Sr2Ca2La4In7Sn [Cm], middle pair
functional: DFT-HSE06
density of states within about 0.4 eV of the Fermi level: 0.528 states/eV per atom

Ba4 Ca3 Sr1 [P4/mmm], Sr_Ba (q = 0) defect, 32-atom cell
functional: DFT-PBEsol
density of states within about 0.4 eV of the Fermi level: 1.511 states/eV per atom

Ag2Cu7 [P-31m], neutral Cu vacancy (next to 6 Ag and 6 Cu), 27-atom cell
functional: r²SCAN+D4+SOC
density of states within about 0.4 eV of the Fermi level: 0.277 states/eV per atom

MoSi2-type Au2Al, In_Al defect, 1 in 9
functional: DFT-r2SCAN
density of states within about 0.4 eV of the Fermi level: 0.233 states/eV per atom

Al1 Co2 Fe1 [Fm-3m]
functional: optB88-vdW
density of states within about 0.4 eV of the Fermi level: 0.504 states/eV per atom
spin polarisation near the Fermi level: -16.68 %
largest spin moment on one atom: 2.690 μB
experiment: CoFe0.5Al0.5 (Pm-3m): ordered moment = 2.68 μB (film, 10 nm, for Fe, 300 K, XMCD sum rules)

Al4 Ni2 Pt1 Ru1 [P4mm], V_Al (q = 0) defect (next to 6 Al, 4 Ni and 4 Pt), 32-atom cell
functional: HISS
density of states within about 0.4 eV of the Fermi level: 0.230 states/eV per atom

Pd1 Pt1 Si1 [Pm], Co_Pt defect (site 1 of 3), 1 in 12
functional: DFT-r2SCAN
density of states within about 0.4 eV of the Fermi level: 0.266 states/eV per atom

S3 Se3 Sn2 Ta1 [P3m1], As_Se defect (site 1 of 3), 1 in 12
functional: rVV10
density of states within about 0.4 eV of the Fermi level: 0.331 states/eV per atom

Ni3 Pt4 V1 [I4/mmm]
functional: DFT-HSE06
density of states within about 0.4 eV of the Fermi level: 0.262 states/eV per atom
spin polarisation near the Fermi level: -24.59 %
largest spin moment on one atom: 1.346 μB

Rh6 Sc1 Zr1 [P4/mmm]
functional: DFT-HSE06
density of states within about 0.4 eV of the Fermi level: 0.606 states/eV per atom

Al8 Co2 Fe1 [Immm], V_Al (q = 0) defect (11-fold site), 33-atom cell
functional: DFT-PBEsol
remark: not the ground state
density of states within about 0.4 eV of the Fermi level: 0.380 states/eV per atom
spin polarisation near the Fermi level: 0.19 %
net spin moment of the cell: 1.924 μB
largest spin moment on one atom: 0.606 μB

Ni1 Pt1 S2 [I4122]
functional: r²SCAN+rVV10
density of states within about 0.4 eV of the Fermi level: 0.364 states/eV per atom

In1 La1 Zn1 [P63mc], Hg_In defect, 1 in 8
functional: DFT-HSE06
density of states within about 0.4 eV of the Fermi level: 0.416 states/eV per atom

Ag1 Co2 Ni1 [P4/mmm], Pd_Ni defect, 1 in 8
functional: BEEF-vdW
density of states within about 0.4 eV of the Fermi level: 1.277 states/eV per atom
spin polarisation near the Fermi level: -78.45 %
net spin moment of the cell: 31.54 μB
largest spin moment on one atom: 1.764 μB

La1 Mg1 Sb2 [P4/nmm]
functional: HSEsol
density of states within about 0.4 eV of the Fermi level: 0.377 states/eV per atom

Ge2 Hf1 Ti1 V2 [I4mm], Nb_V defect, 1 in 10
functional: DFT-PBEsol
density of states within about 0.4 eV of the Fermi level: 0.598 states/eV per atom

Sc3Co2Zn3 [P-62m], neutral Zn-on-Sc antisite, 24-atom cell
functional: HISS
density of states within about 0.4 eV of the Fermi level: 0.484 states/eV per atom

Mo3 S7 Se1 Ta1 [P3m1], P_S defect (site 3 of 7), 1 in 28
functional: DFT (LDA)
density of states within about 0.4 eV of the Fermi level: 0.191 states/eV per atom

Au1 Ni8 Pt8 Sc4 Zn3 [Fmm2]
functional: DFT-PBEsol
density of states within about 0.4 eV of the Fermi level: 0.677 states/eV per atom
energy of mixing from ScNi2Pt2Au and ScNi2Pt2Zn in the Imm2 structure: -7.929 meV/atom

Ir1 P1 Ti1 [Pnma], Ti_Ir (q = 0) defect, 24-atom cell
functional: DFT-PBEsol
density of states within about 0.4 eV of the Fermi level: 0.530 states/eV per atom

Ag1 O3 Pd1 [Cmmm]
functional: HSEsol
density of states within about 0.4 eV of the Fermi level: 0.289 states/eV per atom

Sc3RhAl3Si2 [P-62m], Cd substituting for Al, 1 in 9
functional: DFT-r2SCAN
density of states within about 0.4 eV of the Fermi level: 0.309 states/eV per atom

Al3 Pt2 [P-3m1]
functional: DFT-PBEsol
density of states within about 0.4 eV of the Fermi level: 0.189 states/eV per atom

B1 Sc6 Se5 [C2/m], V_Se (q = 0) defect (site 3 of 3), 36-atom cell
functional: DFT-r2SCAN
density of states within about 0.4 eV of the Fermi level: 0.454 states/eV per atom

NaCl-type MnN, H_N defect, 1 in 16
functional: DFT-PBEsol
remark: not the ground state
density of states within about 0.4 eV of the Fermi level: 0.605 states/eV per atom
spin polarisation near the Fermi level: -16.70 %
net spin moment of the cell: 40.82 μB
largest spin moment on one atom: 2.402 μB

Cr4 Hf1 Ti1 [F-43m]
functional: HSE12s
density of states within about 0.4 eV of the Fermi level: 0.489 states/eV per atom

rock-salt InAs, Sb_In defect, 1 in 27
functional: DFT-r2SCAN
remark: doubtful
density of states within about 0.4 eV of the Fermi level: 0.402 states/eV per atom

Nb2 Pd1 S4 Se2 [C2/m], Au_Pd defect, 1 in 5
functional: TM
density of states within about 0.4 eV of the Fermi level: 0.189 states/eV per atom

Yb3InC [Pm-3m]
functional: optPBE-vdW
density of states within about 0.4 eV of the Fermi level: 1.300 states/eV per atom

Ti2Cr2N3 [Fmmm]
functional: DFT-PBEsol
density of states within about 0.4 eV of the Fermi level: 0.643 states/eV per atom

Fe1 Mn2 Ni1 [P4/mmm]
functional: DFT-PBEsol
density of states within about 0.4 eV of the Fermi level: 1.099 states/eV per atom
spin polarisation near the Fermi level: 30.19 %
largest spin moment on one atom: 2.770 μB

C1 Fe2 Ge2 La1 Y1 [Cm], H_i (q = 0) defect, 28-atom cell
functional: HSEsol
density of states within about 0.4 eV of the Fermi level: 0.341 states/eV per atom